formula & symmetry & method & bulk modulus [GPa] & measured \\
\hline
Sc4Se3S & Cmmm & PBEsol & 94 & - \\
CeMgAg & P$\bar{6}$2m & r2SCAN & 50 & - \\
Al$_{2}$SeS$_{2}$ & I4$_{1}$md & r2SCAN & 33 & - \\
monoclinic ZnWO$_{4}$ & - & r2SCAN & 161 & bulk modulus 145 GPa (wolframite, powder, high-pressure x-ray diffraction) \\
Hf$_{4}$PdCu & Cmmm & r2SCAN & 135 & - \\
Magnéli phase V$_{9}$O$_{17}$ & - & r2SCAN+U & 214 & - \\
RbCuO & I4/mmm & r2SCAN+rVV10 & 33 & - \\
Ni$_{2}$MnGa & I4/mmm & r2SCAN & 166 & Ni2MnGa (Fm-3m): bulk modulus 133 GPa \\